Compound; Symmetry; System; Method; Result; experiment
Cu; Fm-3m; -; DFT-r2SCAN; volume 12 Å^3/atom; volume 11.81 Å³/atom (diffraction)
MgSiS3; Cc; -; DFT-PBEsol; average nearest-neighbor distance around Mg (CN = 4) 2.471 angstrom; -
MoSeTe; -; sheet, bilayer, 0° twist, Te atop Mo; PBE+D3(BJ); "unit cell dimension a 3.387 angstrom; mean nearest-neighbor separation 2.596 angstrom; geometric thickness (center to center of the outermost atoms) 10.12 angstrom; vertical separation of the two layer centers 6.627 angstrom"; -
Fe2CoPt3NiRh; Pmm2; (1,1) superlattice; rSCAN; magnetization M 1.4 Bohr magnetons per atom; -